HSEsol gives Cr4Se5S3 (Cm) (remark: doubtful: it includes the strain energy of another functional's geometry) a mixing enthalpy with respect to P63/mmc CrS2 and P63/mmc CrSe2 of 0.313 meV per atom.
r2SCAN+D3(BJ) predicts that BrHILa (#160) (at 2 GPa) has a cell volume per atom of 25.9 A^3/atom.
LAK gives CoGa3La (#107) (on the lattice of LaCoSi3) a density of states N(E) averaged over approximately E_F ± 0.2 eV of 0.697 states/eV per atom.
WC gives AgAl2Ti (#123) a density of states N(E) averaged over approximately E_F ± 0.2 eV of 0.565 states/eV per atom and a mean Fermi speed of 3.731 10⁵ m/s.
DFT-PBEsol gives Ge2HfO8Sn (#35) a bulk modulus B_0 of 212 GPa.
r2SCAN+rVV10 gives ordered SnSe0.25S0.75 (#8) an average nearest-neighbor distance around S (CN = 3) of 2.660 angstrom and an average nearest-neighbor distance around Se (CN = 3) of 2.810 angstrom.
DFT-r2SCAN predicts that K2LiAlH6 (Fm-3m) has a static ε_r of 9.0.
When AgBaSb (P63/mmc) is measured, the volume is 30.99 Å³/atom (diffraction). SevenNet-0+D3(BJ) (machine-learned potential) gives AgBaSb (#194) a cell volume per atom of 30.9 A^3/atom.
WC predicts that Y2O2Se (yttrium oxyselenide) (#164) (-2% uniaxial strain along [11-20]) has a calculated smallest direct gap of 2.241 eV.
PET-OMAD-S (machine-learned potential) gives ordered Ta0.75Nb0.25 (#225) a polycrystalline shear modulus in the Voigt-Reuss-Hill approximation of 22.97 GPa, a Young's modulus (Voigt–Reuss–Hill average) of 65.92 GPa, a C11 of 197.6 GPa, a C12 of 154.2 GPa, a C44 of 23.83 GPa and a Voigt-Reuss-Hill Poisson ratio ν_VRH of 0.435.
DFT-PBEsol predicts that alpha-sodium azide has a lowest optical-branch frequency at the BZ center (negative for an imaginary mode) of 120.3 cm^-1.
GFN1-xTB (tight binding) predicts that SnSi5 (P3m1) (+1.5% biaxial strain in the (0001) plane) has a cell volume per atom of 23.9 A^3/atom.
DFT-PBEsol gives ordered Mg0.5Zn0.5Cu (#123) a lowest optical-branch frequency at the BZ center (negative for an imaginary mode) of 102.0 cm^-1.
DFT-r2SCAN gives Cl4S3SeY4 (#42) (remark: doubtful) a conduction-band effective mass of 0.75 m₀.
DFT-r2SCAN predicts that Nb3O10V (#1) (remark: doubtful: the cells may differ in a second way, such as a distortion that only some of them made, so their differences needn't come from the stated change) has a highest Γ-point phonon frequency of the simulation cell of 1023 cm^-1.
WC gives YIn2S3 (P-3m1) a density of states N(E) averaged over approximately E_F ± 0.2 eV of 0.377 states/eV per atom, a polycrystalline shear modulus in the Voigt-Reuss-Hill approximation of 24.27 GPa, a Young's modulus (Voigt–Reuss–Hill average) of 63.00 GPa, a C11 of 81.77 GPa, a C12 of 27.57 GPa and a C13 of 39.71 GPa.
r2SCAN+rVV10 gives ordered Cd0.6Zn0.4Te (#119) a heat of formation of -0.51 eV per atom.
SevenNet-0 (machine-learned potential) gives TaW3 (P4/nmm) (remark: without LO-TO splitting) a maximum zone-center phonon frequency (no LO-TO splitting) of 156 cm^-1.
GW (G0W0 from PBE) gives ordered CdBeS1.5Se0.5 (#160) a calculated smallest direct gap of 2.643 eV.
PET-OMAD-S (machine-learned potential) gives ordered Sn0.625Si0.375 (#38) a heat of formation of 0.13 eV per atom.
PET-MAD-S 1.6 (machine-learned potential) predicts that As2Sc3Zr (#115) has a lowest optical-branch frequency at the BZ center (negative for an imaginary mode) of 109.1 cm^-1.
DFT-HSE06 predicts that NiPtRu2 (#65) (+0.8% biaxial strain in the (100) plane) has a density of states N(E) averaged over approximately E_F ± 0.2 eV of 0.898 states/eV per atom, a mean Fermi speed of 5.467 10⁵ m/s, an E_strain of 2.667 meV per atom and a half-trace of the in-plane stress tensor (compression negative) of 3.695 GPa.
DFT-PBEsol predicts that LiAlSe2 (lithium aluminum selenide) (#140) has an orientationally averaged effective hole mass (harmonic average) of 0.642 m₀.
DFT-PBEsol gives In3NP2 (#186) (remark: without LO-TO splitting) a maximum zone-center phonon frequency (no LO-TO splitting) of 502 cm^-1.
DFT-HSE06 gives BaMnOP2Ti (#47) (remark: doubtful) a lowest optical-branch frequency at the BZ center (negative for an imaginary mode) of 62.57 cm^-1.
PBE0 gives double perovskite GeLa2MgO6 (at 10 GPa) a calculated smallest direct gap of 6.896 eV.
DFT-PBEsol gives Al3N7Sc4 (#160) a C33 of 507.6 GPa, a C44 of 152.7 GPa, a Voigt-Reuss-Hill Poisson ratio ν_VRH of 0.213, a longitudinal sound velocity v_l (polycrystalline) of 10.20 km s⁻¹, a transverse acoustic velocity v_T in polycrystalline form of 6.160 km s⁻¹ and a Debye temperature (elastic) of 943.1 K.
DFT-r2SCAN predicts that AlBP2 (#160) (-1% uniaxial strain along [0001]) (remark: without LO-TO splitting) has a maximum zone-center phonon frequency (no LO-TO splitting) of 724 cm^-1.
GW (G0W0 from PBE) predicts that As2SrZn2 (#164) has a calculated smallest direct gap of 0.924 eV.
PET-OMAD-S (machine-learned potential) gives ordered Mg0.75Zn0.25Se0.25Te0.75 (#8) (-0.75% biaxial strain in the (100) plane) (remark: without LO-TO splitting) a maximum zone-center phonon frequency (no LO-TO splitting) of 288 cm^-1.
DFT-r2SCAN gives Ag3AuCsP2Rb (#8) a calculated smallest direct gap of 1.137 eV.
DFT-PBEsol predicts that Ni2SnSb (P-6m2) (-1.2% biaxial strain in the (0001) plane) has a cell volume per atom of 16.5 A^3/atom.